DFT results

| formula | space group | system | functional | remark | result | observed |
|---|---|---|---|---|---|---|
| orthorhombic W2SSe3 | Pmn2_1 | - | HSE06 hybrid DFT | - | theoretical max. energy gap near E_F 1.459 eV; theoretical occupied-unoccupied gap 1.459 eV | - |
| tetragonal CoNi2Si6 | I4/mmm | (100) surface, film 3.8 angstroms in thickness | MACE-MPA-0 (machine-learned potential) | - | surface energy 1.40 J/m² | - |
| alpha-ZrSi | Pnma | neutral vacancy on the zirconium sublattice, Zr-rich limit, 32-atom supercell | DFT-LDA | doubtful: it includes the strain energy of another functional's geometry | energy of formation 4.37 eV | - |
| fluorite-type CoSi2 | - | substitutional nickel on the cobalt site, 1 of 8 replaced | DFT (PBE) | doubtful: it includes the strain energy of another functional's geometry | ΔE_sub 0.04 eV | - |
| Al3PAsSb | Cm | neutral Al vacancy (next to 1 As, 1 P and 2 Sb), 54-atom cell | DFT (PBEsol) | doubtful | net spin magnetization integrated over the cell 0.391 μ_B; highest spin magnetic moment among all atomic sites 0.043 μ_B | - |
| orthorhombic Au2S3 | Fdd2 | (010) surface, film 3.5 angstroms in thickness | DFT (PBEsol) | - | E_vac − E_VBM 5.39 eV | - |
| monoclinic Ni2Cu3Al5 | Cm | - | PET-OMat-S (machine-learned potential) | - | bulk elastic modulus 125 GPa | - |
| monoclinic MgPb | C2/m | (001) surface, film 21.4 angstroms in thickness | PET-OMat-S (machine-learned potential) | - | surface energy 0.34 J/m² | - |
| trigonal Ta2VSi3C6 | P3m1 | - | SCAN | - | density of states within about 0.4 eV of the Fermi energy 0.351 states/eV per atom | - |
| orthorhombic HfO2 | Pca2_1 | (010) surface, film 10.0 angstroms in thickness | HSE06@PBE | - | theoretical direct gap E_g,dir 5.424 eV | bulk HfO2 (monoclinic, P21/c): smallest direct gap 5.61 eV (powder, 300 K, diffuse reflectance) |
| hexagonal Cu2CdSn | P-6m2 | (11-20) surface, film 4.2 angstroms in thickness | DFT (PBEsol) | - | density of states within about 0.2 eV of the Fermi energy 0.680 states/eV per atom | - |
| tetragonal BaPtSi3 | I4mm | substitutional rubidium on the barium site, 1 of 5 replaced | DFT (PBEsol) | - | density of states within about 0.4 eV of the Fermi energy 0.323 states/eV per atom | - |
| Ga3Te2Se | C2/m | sheet, 2 layers | PBE+D3(BJ) | - | E_vac − E_VBM 5.06 eV | - |
| monoclinic Sn2SSe3 | Pm | two-dimensional structure, 1L | rev-vdW-DF2 | doubtful | effective mass of electrons 0.33 m₀ | - |
| orthorhombic Ga2PAs | Pmn2_1 | (100) surface, film 7.9 angstroms in thickness | revPBE+D3 | doubtful: it includes the strain energy of another functional's geometry | surface energy 0.92 J/m² | - |
| monoclinic TaP2 | C2/m | (100) surface, film 3.9 angstroms in thickness | PET-OMat-S+D3(BJ) (machine-learned potential) | - | surface energy 2.59 J/m² | - |
| cubic MoSi | P2_13 | substitutional gallium on the silicon site, 6.25% Ga doping | DFT (PBE) | doubtful: the average over energy may be far from the value at the Fermi level itself, and can even change the other way | density of states within about 0.4 eV of the Fermi energy 0.665 states/eV per atom | - |
| trigonal CaAl2Si2 | P-3m1 | substitutional lead on the aluminum site, 1 of 12 replaced | MACE-MPA-0 (machine-learned potential) | - | ΔE_sub 1.63 eV | - |
| HfZrPtS6 | - | two-dimensional structure | r2SCAN meta-GGA | - | E_vac − E_VBM 6.67 eV | - |
| Mo2Se3Te | Cm | sheet, 1 layer | DFT-LDA | doubtful | E_vac − E_VBM 5.10 eV | - |
| tetragonal NaC | I4_1/acd | (110) surface, film 4.8 angstroms in thickness | PET-OMat-S (machine-learned potential) | - | surface energy 0.39 J/m² | - |
| trigonal Zn6SeS2Te3 | P31m | - | DFT (PBE) | - | orientationally averaged effective hole mass (harmonic average) 0.214 m₀; polycrystalline shear modulus in the Voigt-Reuss-Hill approximation 24.73 GPa; modulus of elasticity (Hill average) 63.84 GPa; highest Γ-point phonon frequency of the simulation cell 282.0 cm-1; mixing energy relative to Zn2SeTe and Zn2STe in the P3m1 structure -1.203 meV/atom | - |
| monoclinic Sb2SeSTe | P2/m | two-dimensional structure, layer count 3 | r2SCAN meta-GGA | - | conduction band minimum below the vacuum level 4.71 eV | - |
| GaAlN2 | P3m1 | (11-20) surface, 6.3 Å film | HSE06@PBE | - | conduction band minimum below the vacuum level 3.20 eV | - |